Computed values

Crystal & Symmetry & Theory & Theoretical band gap [eV] & expt. \\
\hline
rhombohedral LaBi$_{2}$O$_{4}$Cl & R$\bar{3}$m & HSE06 & 4.0 & LaBi2O4Cl (P21/c): band gap 2.79 eV (powder, optical absorption edge) \\
LiTi2Si2 & Immm & PBE & 0.0 & - \\
orthorhombic CsSb$_{2}$ClF$_{6}$ & Imm2 & HSE06 & 5.0 & - \\
Cd3Si8C8 & P3m1 & r²SCAN & 0.0 & - \\
tetragonal BaPb$_{4}$Se$_{5}$ & I4/mmm & HSE06 & 1.3 & - \\
CsRbS & P4/nmm & PBEsol & 2.1 & - \\
scheelite-type SrZnF$_{4}$ & - & HSE06 & 7.6 & - \\
thorium brannerite (ThTi$_{2}$O$_{6}$) & - & HSE06 & 4.7 & - \\
triclinic CsKTlAsS$_{3}$ & P1 & DD-r2SCANH with spin-orbit coupling & 3.5 & - \\
orthorhombic W$_{2}$MoTe$_{2}$Se$_{4}$ & Amm2 & HSE06 & 1.6 & - \\
Ge7SiAs8Se8 & C2/c & HSE06 & 2.3 & - \\
tetragonal Cu$_{3}$AuB$_{4}$Se$_{8}$ & P$\bar{4}$ & r²SCAN & 1.8 & - \\
monoclinic LiGa(CN$_{2}$)$_{2}$ & C2/m & HSE06 & 3.7 & - \\
tetragonal RbI$_{2}$F & P4/mmm & HSE06 & 1.7 & - \\
tetragonal Li$_{2}$HgGeTe$_{4}$ & I$\bar{4}$ & HSE06 & 1.7 & - \\
triclinic Bi$_{4}$GaB$_{11}$S$_{24}$ & P1 & HSE06 & 3.0 & - \\
hexagonal NaBaAu$_{4}$ & P6/mmm & r²SCAN & 0.0 & - \\
trigonal Y$_{2}$CBr$_{2}$ & P$\bar{3}$m1 & HSE06+D3 & 1.5 & - \\
hexagonal Sc$_{2}$NbVN$_{4}$ & P$\bar{6}$m2 & HSE06 & 0.1 & - \\
hexagonal Li$_{3}$PdSi & P6$_{3}$/mmc & r²SCAN & 0.0 & - \\
trigonal LaMgCuP$_{2}$ & P3m1 & r²SCAN & 0.7 & - \\
hexagonal NaLi$_{3}$Ba$_{2}$As$_{3}$ & P$\bar{6}$2m & r2SCAN+rVV10 & 0.0 & - \\
Bi2O2S & I4/mmm & HSE06 & 1.6 & - \\
rhombohedral As$_{2}$Te$_{2}$S & R$\bar{3}$m & HSE06 & 1.0 & - \\